Computed values

1. Ag2PbBr4 (#12), (110) surface, 12.7 Å thick layer: HSE06 theoretical E_gap 3.61 eV
2. AgCuS (Cmcm), Se substituting for S, 1 in 8: BLYP+D3(BJ) (remark: doubtful: it includes the strain energy of another functional's geometry) substitution energy 0.63 eV
3. Cu2SiSSe2 (Cmc21): r2SCAN volume per atom 19.5 A^3/atom
4. ZrNiSi (#62), neutral Ni self-interstitial, 24-atom supercell, elemental reference states: r2SCAN+rVV10 formation enthalpy 2.32 eV
5. TiFePd4 (#65), neutral Pd antisite on the Fe site, 36-atom supercell, elemental reference states: r2SCAN+rVV10 (remark: doubtful: it includes the strain energy of another functional's geometry) formation enthalpy -0.61 eV
6. ZnGeO3 (Pnma), Mg substituting for Ge, 1 in 8: r2SCAN+D3(BJ) net spin magnetic moment per cell 2 Bohr magnetons, highest spin moment of any atom 0.171 Bohr magnetons
7. RbBa2TaO5 (#71), (010) surface, 12.9 Å thick layer: r2SCAN surface formation energy 0.83 J m⁻²
8. PuGa2 (#227): PET-OMat-S (machine-learned potential) volume per atom 19.4 A^3/atom
9. Zr4CuC2N (#166), neutral Zr vacancy defect (3-fold site), simulation box of 32 atoms: r2SCAN average nearest-neighbor outward relaxation at the defect site 0.070 Å, maximum atomic displacement in the host lattice 0.503 Å
10. Lu2Pt (#62), (010) surface, 9.2 Å thick layer: N12 (remark: doubtful: it includes the strain energy of another functional's geometry) surface formation energy 1.29 J m⁻²
11. LiCd2GaS4 (I-42m), neutral Cd vacancy, 32-atom cell, from the pure elements: GAM formation enthalpy 4.07 eV
12. Mg2ZnSi (#38), (010) surface, 11.7 Å thick layer: MS-PBEl work function 3.87 eV
13. HfZr2MoC4 (#12), (010) surface, 8.1 Å thick layer: HSE06 work function 3.30 eV
14. Al2S2Se (C2/m), sheet, 2 layers: LDA harmonic mean of the directional hole effective masses 0.402 mₑ
15. MgHg4SeTe4 (#44), (100) surface, 9.1 Å thick layer: AM05 ionization potential 5.10 eV
16. Hf3CoNi2Al3 (#189): HSE06 DOS near E_F (about ±0.4 eV) 0.436 states/eV per atom, maximum phonon frequency at Γ (simulation cell) 338.6 1/cm
17. LiLuS2 (#166), As dopant on a S site, 1 out of 14: HSE12s theoretical width of the largest electronic gap close to E_F 1.262 eV, theoretical gap between the highest occupied and lowest unoccupied levels 0.784 eV, net spin magnetic moment per cell 1 Bohr magnetons, highest spin moment of any atom 0.500 Bohr magnetons
18. Au4Sn2Bi3 (#12), (100) surface, 11.8 Å thick layer: HSE06 (remark: doubtful) DOS near E_F (about ±0.2 eV) 0.288 states/eV per atom
19. LiO3 (#44), (100) surface, 6.8 Å thick layer: PBEsol DOS near E_F (about ±0.2 eV) 0.401 states/eV per atom
20. Pb3SnSe3Te (#99), (110) surface, 9.4 Å thick layer: HSE06 theoretical lowest direct bandgap 0.586 eV
21. CaPt3B (#187), neutral N interstitial, 30-atom supercell, elemental reference states: SevenNet-0 (machine-learned potential) formation enthalpy 1.37 eV
22. RhPt3 (#221): r2SCAN lattice parameter along the a axis 3.906 Å
23. BaCuSeF (#129), (100) surface, 6.2 Å thick layer: HSE06 ionization potential 3.84 eV [expt.: BaCuSeF (P4/nmm): ionisation energy = 5.17 eV (film, XPS/UPS)]
24. ScZn3AlO6 (#160), neutral O vacancy defect (site 2 of 6), simulation box of 33 atoms: r2SCAN average nearest-neighbor outward relaxation at the defect site -0.207 Å, maximum atomic displacement in the host lattice 0.257 Å
25. TaNi9Si2 (P4/mmm): PBEsol DOS near E_F (about ±0.4 eV) 0.462 states/eV per atom
26. InPb2I5 (#69), Tl dopant on an In site, 1 out of 4: PBEsol theoretical width of the largest electronic gap close to E_F 1.749 eV, theoretical gap between the highest occupied and lowest unoccupied levels 1.749 eV
27. TiTa2Sb (#131), Mg dopant on a Ti site, 1 out of 8: r2SCAN DOS near E_F (about ±0.4 eV) 0.845 states/eV per atom
28. In2Al2PAs3 (#25), Si dopant on a P site, 1 out of 4: r2SCAN lattice parameter along the a axis 4.134 Å, b-axis length 8.242 Å, unit cell dimension c 5.868 Å, mean distance between the dopant and its 4 nearest neighbours 2.495 Å, change in cell volume per atom 0.693 %
29. Al5SiAs2Sb4 (#8), far configuration: OFR2 (remark: doubtful: it includes the strain energy of another functional's geometry) pairwise interaction energy ΔE_int (positive = repulsive) -0.072 eV
30. Ru2Co3Ni (#156): PBEsol lattice parameter along the a axis 2.587 Å, unit cell dimension c 12.00 Å, mass per unit volume 10.45 g/cc, nearest-neighbor distance averaged over all atoms 2.463 Å, minimum interatomic distance 2.413 Å
31. Fr3Cu3As2 (R-3m), S substituting for As, 1 in 8: PBEsol (remark: doubtful) substitution energy -0.58 eV
32. SrRu2SiP (#107), (100) surface, 4.1 Å thick layer: optB86b-vdW DOS near E_F (about ±0.2 eV) 0.717 states/eV per atom